Calculated properties

GaBiS2 (Fd-3m, No. 227) by r2SCAN+D4 → net moment 0.00 μB per atom
OsSc2Li (Fm-3m, No. 225) by PBEsol with the coupling to phonons → Sommerfeld coefficient γ 9.17 mJ/(mol K²)
ordered In0.2Ga0.4Al0.4Sb (R3m, No. 160) by r2SCAN+rVV10 → theoretical Kane energy of the transition across the least direct gap 3.32 eV, theoretical height of the onset of absorption above the band gap 0.61 eV
Pt3Y7 (P63mc, No. 186) by r²SCAN → net moment 0.25 μB per atom
NaLi5Sn2 (P4/mmm) by r2SCAN, for the best-conducting or the mean polarisation → energy of the lowest plasmon for the best-conducting or the mean polarisation 2.02 eV
Be2CuBS4 (Pna21, No. 33) by HSE → net moment 0.00 μB per atom
TaCdPbBi (P4/nmm) by r²SCAN → density 11.80 g/cm³, energy above competing phases 154 meV/atom, cohesive energy 3.38 eV/atom, states at Fermi level 0.46 per eV per atom
Bi2S3 (R-3m, No. 166), temperature: 300, bands: hse06, doping: 19 by r2SCAN's bands fitted to HSE06's (with spin-orbit coupling) → band gap of the bands used, in HSE06 with spin-orbit coupling, negative for an overlap 0.70 eV
La2HgH2 (I4/mmm) by r²SCAN → volume 20.9 Å³ per atom
Bi2PdZr3Hf3 (P-62m, No. 189) by GGA-PBEsol → phonon-limited resistivity at 300 K along the best direction 20.05 μΩ cm, ratio of the highest to the lowest resistivity by direction 8.01, phonon-limited resistivity at 77 K by Ziman's formula 9.02 μΩ cm, rise of the phonon-limited resistivity with temperature at 300 K 0.351 % per K, Drude lifetime of the electrons at 300 K 9.9 fs, plasma energy in PBEsol 3.20 eV
Rb5BrF4 (R-3m, No. 166) by r²SCAN → electronic permittivity by r2SCAN 2.19
LuSBr (Pmmn, No. 59) by r2SCAN+D4 → lowest optical vibration at Γ 55 cm⁻¹, highest vibration at Γ, with the longitudinal shift 346 cm⁻¹
wakefieldite-(Nd) (VNdO4) by r²SCAN → shear modulus 43 GPa, Young's modulus 115 GPa
Tc3ScC (Pm-3m, No. 221) by r²SCAN → net moment 0.47 μB per atom
Ba2TaO4 (I4/mmm) by r²SCAN → volume 16.0 Å³ per atom
SrAuTeF (P4/nmm) by r2SCAN+rVV10 → net moment 0.00 μB per atom
CsBrF4 (Immm, No. 71) by HSE → theoretical least direct gap 5.08 eV
KLaSe2 (R-3m) by r2SCAN+rVV10 → net moment 0.00 μB per atom
double perovskite HfMgLa2O6 by r²SCAN → static permittivity 26.6
CdGeO3 ilmenite by rev-vdW-DF2 → density 6.70 g/cm³, energy above competing phases 6 meV/atom [experimental value: CdGeO3 (diopside type, C2/c): density = 5.7 g/cm³ (direct density measurement)]
Sr2BN2(N3) (C2/m) by HSE → static permittivity 7.2
body-centered tetragonal BN by r2SCAN, of the electrons alone → birefringence 0.061, refractive index 2.089 [experimental value: BN (4-coordinated): refractive index = 2.117 (at 589 nm); BN (hexagonal layered (hBN), P63/mmc): size of the birefringence = 0.9 (single crystal, at 250 nm, optically negative, imaging spectroscopic ellipsometry)]
Ni2CaSi (Cmcm, No. 63) by r2SCAN, from the optical spectrum → plasma energy of the free electrons 4.51 eV
Nb6SrO (P4/nmm, No. 129) by r2SCAN+rVV10, from the Fermi surface → mean plasma frequency 4.54 eV
Be2IrOsSi (P4/nmm, No. 129) by r²SCAN → density 12.53 g/cm³, cohesive energy 5.84 eV/atom, states at Fermi level 0.496 per eV per atom
ZrPb3O6 (R3, No. 146) by r²SCAN → volume 14.8 Å³ per atom
InHS2 (Pmn21, No. 31) by HSE → theoretical band gap 1.91 eV
Cr2SeCl2 (P63/mmc) by r2SCAN+rVV10 → energy of formation -1.13 eV per atom
Au2BaP4 (Fddd, No. 70) by r2SCAN, of the electrons alone, at long wavelengths → birefringence 0.692, refractive index 3.451
La2TeI2 (R-3m, No. 166) by vdW-DF3-opt2 → net moment 0.00 μB per atom
BiInLi2 (Fm-3m, No. 225) by r2SCAN+rVV10, for the best-conducting or the mean polarisation → energy of the lowest plasmon for the best-conducting or the mean polarisation 12.04 eV
CsSnIBr2 (Pmc21) by r2SCAN+rVV10 → energy above competing phases 7 meV/atom